| compound | symmetry | system | functional | remark | computed band gap [eV] | measured |
|---|---|---|---|---|---|---|
| ordered Ta0.5Nb0.5Co2Mo | P-4m2, No. 115 | (001)-plane biaxial strain: +1.5%, cell clamped out of plane | PBEsol | - | 0.00 | - |
| Pb3Hg5Se8 | P3m1, No. 156 | - | r2SCAN | doubtful: the gap is so narrow that the bands may be crossed or inverted | 0.09 | - |
| In2NP | P3m1, No. 156 | P3m1 configuration, 25% heteroatomic pairs | r2SCAN | - | 0.00 | - |
| C13H10N4O5 | C2, No. 5 | (010)-plane biaxial strain: +3%, cell clamped out of plane | HISS | - | 3.42 | - |
| Ge5SnSTeSe4 | Cm, No. 8 | - | r2SCAN | doubtful: the gap is so narrow that the bands may be crossed or inverted | 0.09 | - |
| BaMgBiF | P4/nmm, No. 129 | - | PBEsol | - | 0.97 | band gap = 0.9 eV (LaOAgS-type (1111) tetragonal, powder, diffuse reflectance) |
| RuRhCo2Al4 | I4/mmm, No. 139 | biaxially strained by -1.5% in the (001) plane | HSE06 | - | 0.00 | - |
| ordered RhCoHgAl0.75Ga0.25 | P-43m, No. 215 | under an applied pressure of 3 GPa | r2SCAN | - | 0.00 | - |
| TaW7 | I4/mmm, No. 139 | - | HISS+SOC | - | 0.00 | - |
| Li2CdSiSe3Te | Cm | - | MS2 | - | 1.94 | - |
| NaGaCl3Br | Cc, No. 9 | - | HSE06 | - | 5.15 | - |
| U2Rh2Sn | P4/mbm, No. 127 | biaxially strained by +4.5% in the (001) plane | LDA | - | 0.00 | unstrained U2Rh2Sn (P4/mbm): band gap = 0 eV (metallic, no gap) |
| Y2Si2O7 | P21/m, No. 11 | applied [001]–[010] shear of +4.5% | HSE06 | - | 7.05 | - |
| Pd6SbTe2 | I4mm, No. 107 | - | HSE06 | - | 0.00 | - |
| ordered Ta4CoAl0.5Ga0.5 | P422, No. 89 | - | r2SCAN | - | 0.00 | - |
| CBrN | Pmmn, No. 59 | under an applied pressure of 1.5 GPa | HSE06+D3 | - | 6.28 | - |
| CaPtAl4Ge2 | R-3m, No. 166 | - | BEEF-vdW | - | 0.00 | - |
| Zr4TiTaN6 | Amm2 | -2% biaxial strain in the (100) plane | PBEsol | - | 0.00 | - |
| YIn3N4 | Pm-3m, No. 221 | - | HSE06 | - | 0.49 | - |
| CdHg2Zn3Se6 | Pmm2, No. 25 | - | GW (G0W0 from r2SCAN) | - | 1.02 | - |
| ordered K0.5Rb0.5CdSbCl6 | C2, No. 5 | - | HSE06 | - | 4.34 | - |
| GaBP2 | P3m1 | - | r2SCAN | - | 0.43 | - |
| PrNiSi | I41md, No. 109 | - | HSE06 | - | 0.00 | - |
| GaBSi4P2 | I-4, No. 82 | - | HSE12 | - | 1.08 | - |
| PtTaNbTe6 | Cm | -1.5% biaxial strain in the (001) plane | HSE12s | - | 0.00 | - |
| Y2Ni3TlGe4 | P-4m2, No. 115 | - | AM05 | - | 0.00 | - |
| TiCuFeAl | F-43m, No. 216 | - | HSE06 | - | 0.00 | - |
| Cr3NiN | P-4m2, No. 115 | - | HSE06 | - | 0.00 | - |
| ordered Mg0.5Hg0.25Zn0.25S | Cm, No. 8 | biaxially strained by -1.5% in the (010) plane | HSE06 | - | 2.54 | - |
| Co3NiCu2 | P4mm, No. 99 | - | r2SCAN-L | - | 0.00 | - |
| Ga2Se2Te | I41md, No. 109 | (100)-plane biaxial strain: +1%, cell clamped out of plane | HSE06 | - | 2.58 | - |
| CSe2 | P42/mnm, No. 136 | under an applied pressure of 2 GPa | TASK | - | 2.32 | - |